Experiment gives MnSiN2 (Pna21) a volume of 10.83 Å³/atom (diffraction). Within r2SCAN, MnSiN2 in Pna21 is found to have a volume of 11 Å³/atom.

Co$_{13}$Ga$_{3}$ in Amm2 was studied in r2SCAN, where its volume equals 11 Å³/atom.

Within r2SCAN+U+rVV10, CoMoF$_{7}$ in P1 is found to have a volume of 13 Å³/atom.

Sr$_{2}$HgTl in Fm$\bar{3}$m was studied in r2SCAN+rVV10, where its volume equals 32 Å³/atom.

BiRhRuO$_{6}$ in Pc was studied in r2SCAN+rVV10, where its volume equals 12 Å³/atom.

Within r2SCAN+rVV10, AuSbF$_{2}$ in C2 is found to have a volume of 18 Å³/atom.

V$_{4}$O$_{5}$ in I4/m was studied in r2SCAN, where its volume equals 10 Å³/atom.

Fe$_{5}$Pd in P4/mmm was studied in r2SCAN, where its volume equals 12 Å³/atom.